GeSe in Cmcm, on the lattice of GeTe by r2SCAN+SOC -> density of states within about 0.2 eV of the Fermi level 0.101 states/eV per atom
full-Heusler TiCo$_{2}$Ge, lattice fixed to that of TiCo$_{2}$Si by WC -> density of states within about 0.2 eV of the Fermi level 0.424 states/eV per atom, mean Fermi velocity 2.524 10⁵ m/s, spin polarisation near the Fermi level 20.10 %, largest spin moment on one atom 0.988 μB
ZrWTiN$_{2}$ in No. 9 by DFT-r2SCAN -> density of states within about 0.2 eV of the Fermi level 0.280 states/eV per atom
ScZn3 in Fm-3m by HISS -> density of states within about 0.2 eV of the Fermi level 0.242 states/eV per atom, mean Fermi velocity 9.942 10⁵ m/s
Ti2Cu3 in C2/m, on the lattice of Ti2Pd3 by DFT-PBEsol -> density of states within about 0.2 eV of the Fermi level 1.227 states/eV per atom, Drude plasma energy (mean over directions) 2.873 eV, resistivity times mean free path, ρλ (mean over directions) 12.68 10⁻¹⁶ Ω m²
SrRhGe$_{3}$ in No. 107, at 5 GPa by r2SCAN+SOC -> density of states within about 0.2 eV of the Fermi level 0.325 states/eV per atom
body-centered cubic Ta by DFT (LDA) -> density of states within about 0.2 eV of the Fermi level 1.298 states/eV per atom, mean Fermi velocity 6.272 10⁵ m/s, Drude plasma energy (mean over directions) 9.004 eV, resistivity times mean free path, ρλ (mean over directions) 4.171 10⁻¹⁶ Ω m² [lab value: plasma energy 7.2 eV (295 K, Drude fit)]
VMoS$_{4}$ in No. 38, lattice fixed to that of WMoS$_{4}$ by rVV10 -> density of states within about 0.2 eV of the Fermi level 0.558 states/eV per atom
TaNi$_{2}$ in No. 191 by AM05 -> density of states within about 0.2 eV of the Fermi level 1.287 states/eV per atom, mean Fermi velocity 3.310 10⁵ m/s
HfPd$_{6}$Zn in No. 123 by r2SCAN+SOC -> density of states within about 0.2 eV of the Fermi level 0.725 states/eV per atom
Hf$_{2}$Zr$_{2}$CN$_{3}$ in No. 65 by DFT-r2SCAN -> density of states within about 0.2 eV of the Fermi level 0.249 states/eV per atom
RhCuAl$_{6}$ in No. 65 by DFT (LDA) -> density of states within about 0.2 eV of the Fermi level 0.384 states/eV per atom
LaRh$_{2}$Si$_{2}$N in No. 139, +3% isotropic strain within the (100) plane by rev-vdW-DF2 -> density of states within about 0.2 eV of the Fermi level 0.416 states/eV per atom
TaNiAs in No. 194 by HSE12s -> density of states within about 0.2 eV of the Fermi level 0.254 states/eV per atom
MnP-type PtGe in Pnma, +1.5% biaxial strain in the (100) plane, other dimensions held by DFT (LDA) -> density of states within about 0.2 eV of the Fermi level 0.286 states/eV per atom
cubic Mn$_{2}$RuSn in No. 216, -1.5% isotropic strain within the (111) plane by DFT-PBEsol (remark: doubtful) -> density of states within about 0.2 eV of the Fermi level 0.512 states/eV per atom, mean Fermi velocity 1.974 10⁵ m/s, spin polarisation near the Fermi level 90.11 %, largest spin moment on one atom 3.084 μB, energy relative to the unstrained cell 7.789 meV/atom, mean in-plane stress, positive in tension -6.127 GPa
CoNiSn$_{4}$ in No. 123 by BEEF-vdW -> density of states within about 0.2 eV of the Fermi level 0.507 states/eV per atom
Ti$_{2}$Si in No. 71, lattice fixed to that of Ti$_{2}$Ga by DFT-PBEsol -> density of states within about 0.2 eV of the Fermi level 0.782 states/eV per atom, mean Fermi velocity 3.178 10⁵ m/s, Drude plasma energy (mean over directions) 4.116 eV, resistivity times mean free path, ρλ (mean over directions) 11.49 10⁻¹⁶ Ω m²
Ba$_{2}$SrCa in No. 216 by HISS+SOC -> density of states within about 0.2 eV of the Fermi level 1.217 states/eV per atom
LaNi$_{2}$P$_{2}$ in No. 139, at 2.5 GPa by DFT-PBEsol -> density of states within about 0.2 eV of the Fermi level 0.363 states/eV per atom, Drude plasma energy (mean over directions) 4.072 eV, Drude plasma energy (in the basal plane) 3.877 eV, Drude plasma energy (along c) 4.435 eV, resistivity times mean free path, ρλ (mean over directions) 14.90 10⁻¹⁶ Ω m², resistivity times mean free path, ρλ (in the basal plane) 16.49 10⁻¹⁶ Ω m²
Mg$_{2}$YCo$_{2}$ in No. 139 by MS0 -> density of states within about 0.2 eV of the Fermi level 0.765 states/eV per atom, spin polarisation near the Fermi level -24.26 %, largest spin moment on one atom 1.598 μB
fluorite-type AuIn$_{2}$, uniaxial strain ∥ [110]: +0.75% by PBEsol+SOC -> density of states within about 0.2 eV of the Fermi level 0.351 states/eV per atom, mean Fermi velocity 11.07 10⁵ m/s
ScNb$_{5}$ in No. 65 by DFT-PBEsol -> density of states within about 0.2 eV of the Fermi level 1.529 states/eV per atom, shear modulus (Hill average) 25.41 GPa, Young's modulus (Hill average) 72.04 GPa, Drude plasma energy (mean over directions) 5.268 eV, resistivity times mean free path, ρλ (mean over directions) 6.905 10⁻¹⁶ Ω m², Poisson's ratio (Hill average) 0.418
Hf$_{2}$WB$_{2}$ in No. 127, lattice fixed to that of Ta$_{2}$WB$_{2}$ by vdW-DF-cx -> density of states within about 0.2 eV of the Fermi level 0.418 states/eV per atom
MnRuZn$_{4}$ in No. 123 by DFT-r2SCAN (remark: doubtful: it relaxed to a cell whose proportions differ from the given one's by over 8%) -> density of states within about 0.2 eV of the Fermi level 0.521 states/eV per atom, spin polarisation near the Fermi level -27.30 %, shear modulus (Hill average) 44.32 GPa, Young's modulus (Hill average) 117.3 GPa, elastic constant C11 127.0 GPa, elastic constant C12 98.76 GPa
HfAuAl in No. 194, lattice fixed to that of NbAuAl by DFT-r2SCAN -> density of states within about 0.2 eV of the Fermi level 0.693 states/eV per atom
PdCu$_{2}$Al in No. 216 by DFT-HSE06 -> density of states within about 0.2 eV of the Fermi level 0.266 states/eV per atom, mean Fermi velocity 12.84 10⁵ m/s, shear modulus (Hill average) 30.06 GPa, Young's modulus (Hill average) 84.35 GPa, elastic constant C11 149.8 GPa, elastic constant C12 143.0 GPa
V2PdN in P63/mmc, on the lattice of Ti2PdN by DFT-r2SCAN -> density of states within about 0.2 eV of the Fermi level 0.702 states/eV per atom
PbSn in R-3m by optB86b-vdW -> density of states within about 0.2 eV of the Fermi level 0.192 states/eV per atom
Li5AgCu4 in Cmmm, -0.75% uniaxial strain along [100] by HSE12 -> density of states within about 0.2 eV of the Fermi level 0.249 states/eV per atom, energy relative to the unstrained cell 0.168 meV/atom, uniaxial stress, positive in tension -0.530 GPa
LaPdIn$_{2}$Si in No. 44 by DFT (LDA) -> density of states within about 0.2 eV of the Fermi level 0.255 states/eV per atom
InSnSb in P3m1 by DFT-r2SCAN -> density of states within about 0.2 eV of the Fermi level 0.352 states/eV per atom, mean Fermi velocity 9.698 10⁵ m/s, shear modulus (Hill average) 23.79 GPa, Young's modulus (Hill average) 59.02 GPa, elastic constant C11 72.98 GPa, elastic constant C12 13.09 GPa